First-principles data

* Ag3LiS4Zn2 in Imm2, at 5 GPa: GLLB-SC calculated smallest direct gap 1.481 eV
* Lu2SSe2 in P-6m2: HSE06@PBE calculated smallest direct gap 2.546 eV
* OPtS in P3m1: LDA calculated smallest direct gap 1.246 eV
* AgHf2O6Sb in R3: PBE calculated smallest direct gap 2.983 eV
* F6LaY in P2/m: PBE0 calculated smallest direct gap 10.06 eV
* HfO2S3SeZr, sheet, +1% biaxial strain in its plane: GLLB-SC calculated smallest direct gap 2.675 eV
* ordered GaP0.4As0.6 in R3m: PBE+D3 calculated smallest direct gap 0.742 eV; vs experimental value: GaP0.4As0.6 (alloy, F-43m): band gap = 1.91 eV (300 K)
* S2W, sheet: PBEsol calculated smallest direct gap 1.804 eV
* ordered Sn2.25Si0.75O4 in C222, -3% biaxial strain in the (001) plane: r2SCAN+rVV10 calculated smallest direct gap 1.006 eV
* Al5C6Ga5N2 in P3m1: AM05 calculated smallest direct gap 1.065 eV
* zinc-blende GaN in F-43m, +3% biaxial strain in the (110) plane: r²SCAN calculated smallest direct gap 1.651 eV; vs experimental value: unstrained GaN (β, F-43m): band gap = 3.23 eV (300 K, direct)
* wurtzite AlAs, +2.4% biaxial strain in the (10-10) plane: GW (G0W0@PBE) calculated smallest direct gap 2.158 eV; vs experimental value: unstrained AlAs (F-43m): smallest direct gap = 3.02 eV (298 K, at zone centre)
* ordered In0.5Ga0.5P in P3m1, -1.2% biaxial strain in the (0001) plane: LDA calculated smallest direct gap 0.568 eV; vs experimental value: unstrained In0.5Ga0.5P (alloy, F-43m): band gap = 1.9 eV (298 K, direct, random alloy (disordered Ga/In))
* ClK, at 1 GPa: WC calculated smallest direct gap 5.263 eV; vs experimental value: ClK (rock-salt, Fm-3m) at ambient pressure: band gap = 8.5 eV (approximate)
* Sn4ZnS5 in I4/mmm, on the lattice of Sn4ZnSe5: HSE06 calculated smallest direct gap 1.620 eV
* Sr2TiSnO6 in Fm-3m, -1% biaxial strain in the (001) plane: PBEsol calculated smallest direct gap 3.216 eV
* Sc3Al2N5 in R-3m, +1.5% uniaxial strain along [11-20], other dimensions held: PBEsol calculated smallest direct gap 1.478 eV
* ordered Zn0.75Hg0.25Se in Pm, -0.5% biaxial strain in the (010) plane: HSE06@PBE calculated smallest direct gap 1.518 eV
* CdS in P63mc, on the lattice of CdSe: WC calculated smallest direct gap 0.774 eV; vs experimental value: unstrained CdS (P63mc): band gap = 2.58 eV (at 1.3 K)
* AlO6Sr2Ta in P4/mmm: WC calculated smallest direct gap 1.670 eV
* AlGa2N3 in P3m1, P3m1 order with 17% unlike pairs: PBE0@PBE calculated smallest direct gap 4.342 eV; vs experimental value: AlGa2N3 (alloy, P63mc): band gap = 4.09 eV (film, photoluminescence peak)
* BrMoTe4 in P-1, at 2 GPa: PBE0@PBE calculated smallest direct gap 1.740 eV
* BiS3Sb in C2, +1.2% biaxial strain in the (100) plane: PBE+D3(BJ) (remark: doubtful: it relaxed to a cell whose proportions differ from the given one's by over 8%) calculated smallest direct gap 1.133 eV
* 2H-PbI2 in P-3m1, -2.4% biaxial strain in the (0001) plane: MS2 calculated smallest direct gap 2.453 eV; vs experimental value: unstrained PbI2 (P-3m1): band gap = 2.55 eV